Computed values

When BaPb3Se4 [Cmmm] is calculated with SCAN, the calculated band-gap energy is 1.04 eV.

We ran r2SCAN on Zr2Au3In2 [R-3m] and found that its calculated band-gap energy is 0.00 eV.

When Sc2SiO5 [I41/amd] is calculated with GW (G0W0@PBEsol), the calculated band-gap energy is 5.27 eV.

We ran HSE06 on orthorhombic tridymite (silica) [C222_1] (under uniaxial strain of +0.8% in the [100] direction) and found that its calculated band-gap energy is 7.35 eV. In experiments on unstrained SiO2 (phase not stated), the band gap is 9.0 eV (300 K).

We ran PBEsol on HfZnNiAl [P6_3mc] and found that its calculated band-gap energy is 0.00 eV.

We ran PBEsol+U+SOC on LaAg2Si2 [I4/mmm] and found that its calculated band-gap energy is 0.00 eV.

We ran GW (G0W0@HSE06) on HgZn3S3Te [P3m1] and found that its calculated band-gap energy is 1.08 eV.

We ran HSE06 on RuAl2 [I4/mmm] (remark: doubtful) and found that its calculated band-gap energy is 0.49 eV. Experimentally, RuAl2 (Fddd) has a band gap of 0.3 eV (polycrystal, 95% dense, Arrhenius fit of resistivity above 500 K).

We ran PBEsol on TlHgRhI6 [P312] and found that its calculated band-gap energy is 0.70 eV.

We ran HSE06 on Ti2Rh [I4/mmm] (-3% uniaxial deformation along [001], cell otherwise fixed) and found that its calculated band-gap energy is 0.00 eV. Experimentally, unstrained Ti2Rh (phase not stated) has a band gap of 0 eV (a metal, no gap).

When AlGaNP [P1] is calculated with revPBE0, the calculated band-gap energy is 0.70 eV.

We ran r2SCAN+rVV10 on Hf3Ru2Fe [P4/mmm] and found that its calculated band-gap energy is 0.00 eV.

We ran r2SCAN on Cd2Hg3Zn3Se8 [P3m1] and found that its calculated band-gap energy is 0.21 eV.

We ran HSE06 on Ge5SSe3Te [R3m] and found that its calculated band-gap energy is 0.51 eV.

When TeSe7O18 [R3] is calculated with PBE0, the calculated band-gap energy is 3.67 eV.

When Pb4Br4I3Cl [Cm] is calculated with rVV10, the calculated band-gap energy is 2.12 eV.